black P in #64 / HSE06+D3(BJ) / calculated widest band gap in the vicinity of the Fermi level: 0.412 eV / calculated energy separation between the highest filled and lowest empty states: 0.412 eV; vs expt.: band gap = 0.33 eV (black phosphorus (orthorhombic), 4.4 K, scanning tunneling spectroscopy)
Ir2SrAs2 in #139 / GGA-PBEsol / D(E) averaged from about 0.4 eV below to about 0.4 eV above E_F: 0.421 states/eV per atom
In8Pt6Si in #148 / HSE / calculated bandgap: 0.00 eV
ZnGa2S2Se2 in P1 / HSE / volume: 22.8 Å³/atom